{"compound": "Pd3Co", "space_group": "R-3m", "system": "at 5 GPa", "method": "PET-OMat-S (machine-learned potential)", "V/N [Å³/atom]": 14.0}
{"compound": "In3As2Sb", "space_group": "P-3m1", "system": "uniaxial strain ∥ [0001]: +1.2%", "method": "GGA-PBEsol", "V/N [Å³/atom]": 24.3}
{"compound": "HgLiTlTe2", "space_group": "I-4m2", "method": "DFT-LDA", "V/N [Å³/atom]": 27.3}
{"compound": "L12 Cu3Ag", "space_group": "Pm-3m", "method": "GGA-PBEsol", "V/N [Å³/atom]": 12.8}
{"compound": "Na2VS2F", "space_group": "C2/m", "system": "at 4 GPa", "method": "GGA-PBEsol", "V/N [Å³/atom]": 14.5}
{"compound": "D022 Pt3V", "space_group": "I4/mmm", "system": "(001) biaxial strain, ε = -2.4%", "method": "r2SCAN meta-GGA", "V/N [Å³/atom]": 14.4, "experimental value": "unstrained Pt3V (I4/mmm): volume 14.36 Å³/atom (diffraction)"}
{"compound": "Si5Ge3C2", "space_group": "Cm", "system": "at 6 GPa", "method": "GFN1-xTB (tight binding)", "V/N [Å³/atom]": 16.9}
{"compound": "Pd15AgSn4", "space_group": "P4/mmm", "method": "PET-OMat-S (machine-learned potential)", "V/N [Å³/atom]": 16.4}
{"compound": "Ga5IrTi", "space_group": "P4/mmm", "method": "PET-OMat-S (machine-learned potential)", "V/N [Å³/atom]": 16.7}
{"compound": "CO2 phase III", "system": "at 2 GPa", "method": "r²SCAN+rVV10", "V/N [Å³/atom]": 11.7, "experimental value": "CO2 (Pa-3) at ambient pressure: volume 14.82 Å³/atom (150 K, diffraction)"}
{"compound": "Mo4IrPt2Ni", "space_group": "Amm2", "method": "GGA-PBEsol", "V/N [Å³/atom]": 14.4}
{"compound": "Zn10NiMg", "space_group": "Imm2", "method": "GGA-PBEsol", "V/N [Å³/atom]": 13.8}